Mo by PBE → single-crystal elastic constant C44 99.54 GPa, ν<sub>H</sub> 0.304, isotropic aggregate V<sub>P</sub> 6.430 km s⁻¹, S-wave velocity of the polycrystalline material 3.411 km s⁻¹, Debye characteristic temperature from elastic data 452.2 K; vs measured: C44 111 GPa (single crystal, 298 K), Poisson's ratio 0.3 (bcc, polycrystal, from sound speeds), longitudinal speed of sound 6.25 km/s (polycrystal, 295 K), transverse speed of sound 3505 m/s, or 3.505 km/s (293 K), Debye temperature 460 K (calorimetric, low-temperature specific heat)